Calculated properties

ordered Ta$_{0.5}$Nb$_{0.5}$Ru [#139], at a pressure of 5 GPa by PBE -> lattice constant a 4.299 Å, c-axis lattice parameter 6.779 Å, ρ$_{calc}$ 12.62 g cm⁻³, mean NN distance 2.737 Å, shortest Nb–X distance (X in the first shell) 2.737 Å, d$_{max}$ from Nb to its first coordination shell 3.389 Å
Co$_{2}$K$_{2}$Cs$_{2}$O$_{5}$ [#14] by PBE+U -> lattice constant a 7.822 Å, length of lattice vector b 5.867 Å, c-axis lattice parameter 10.22 Å, β angle of the conventional unit cell 95.90 °
SnTiPb$_{2}$O$_{6}$ [#99], (110)-plane biaxial strain: +1.2% by PBEsol -> lattice constant a 4.000 Å, c-axis lattice parameter 8.272 Å, ρ$_{calc}$ 8.497 g cm⁻³, mean NN distance 2.080 Å, shortest Pb–X distance (X in the first shell) 2.533 Å, d$_{max}$ from Pb to its first coordination shell 3.080 Å
Cs$_{2}$TeSe$_{2}$ [#36], uniaxial strain ε = +1.6% along [010] by PBE -> lattice constant a 8.162 Å, length of lattice vector b 12.07 Å, c-axis lattice parameter 8.418 Å, ρ$_{calc}$ 4.418 g cm⁻³, mean NN distance 3.034 Å, shortest Cs–X distance (X in the first shell) 3.696 Å
Zr2AgCuSi4 [P-4m2] by PBEsol -> lattice constant a 3.717 Å, c-axis lattice parameter 9.168 Å, ρ$_{calc}$ 6.112 g cm⁻³, mean NN distance 2.610 Å, shortest Si–X distance (X in the first shell) 2.538 Å, d$_{max}$ from Si to its first coordination shell 2.802 Å
MnSiN$_{2}$ (manganese silicon nitride) [#33] by r2SCAN -> lattice constant a 5.236 Å, length of lattice vector b 6.451 Å, c-axis lattice parameter 5.075 Å, ρ$_{calc}$ 4.302 g cm⁻³, mean NN distance 1.828 Å, shortest N–X distance (X in the first shell) 1.735 Å; vs measured: a = 5.271, b = 6.521, c = 5.071 Å (diffraction, on the paper's own axes), density = 4.22 g/cm³ (β-NaFeO2 type, directly measured, not X-ray)
Bi2S3 [R-3m], +1.5% biaxial strain in the (0001) plane by r2SCAN+D3(BJ) -> lattice constant a 4.073 Å, c-axis lattice parameter 27.61 Å, ρ$_{calc}$ 6.457 g cm⁻³, mean NN distance 2.785 Å, shortest Bi–X distance (X in the first shell) 2.735 Å, d$_{max}$ from Bi to its first coordination shell 2.986 Å; vs measured: unstrained Bi2S3 (bismuthinite, Pnma): density = 6.78 g/cm³ (natural mineral)
hexagonal cadmium(II) telluride [#186], uniaxial strain ε = +0.5% along [1-100] by PBEsol -> lattice constant a 4.583 Å, c-axis lattice parameter 7.486 Å, ρ$_{calc}$ 5.874 g cm⁻³, mean NN distance 2.802 Å, shortest Cd–X distance (X in the first shell) 2.802 Å, d$_{max}$ from Cd to its first coordination shell 2.806 Å; vs measured: unstrained CdTe (P63mc): a = 4.57, c = 7.47 Å; unstrained CdTe (wurtzite, P63mc): density = 5.9 g/cm³ (300 K)
Ti$_{2}$Nb$_{2}$CN$_{3}$ [#65] by PBEsol -> lattice constant a 6.104 Å, length of lattice vector b 8.659 Å, c-axis lattice parameter 3.057 Å, ρ$_{calc}$ 6.897 g cm⁻³, mean NN distance 2.137 Å, shortest N–X distance (X in the first shell) 2.161 Å
ZnCaPF [#187], at a pressure of 6 GPa by PBEsol -> lattice constant a 4.714 Å, c-axis lattice parameter 4.310 Å, ρ$_{calc}$ 3.112 g cm⁻³, mean NN distance 2.155 Å, ⟨d⟩ from the P site to its 2 NNs 2.155 Å
BiTe (bismuth monotelluride) [#225] by PBEsol -> lattice constant a 6.391 Å, ρ$_{calc}$ 8.565 g cm⁻³, mean NN distance 3.195 Å; vs measured: a = 6.47 Å (halite, 298 K); BiTe (tsumoite, P-3m1): density = 8.16 g/cm³ (natural mineral, directly measured)
MgSnO$_{2}$ [#11], (001)-plane biaxial strain: -1.5% by PBEsol -> lattice constant a 4.905 Å, length of lattice vector b 3.463 Å, c-axis lattice parameter 7.519 Å, ρ$_{calc}$ 4.666 g cm⁻³, mean NN distance 2.035 Å, shortest Sn–X distance (X in the first shell) 2.132 Å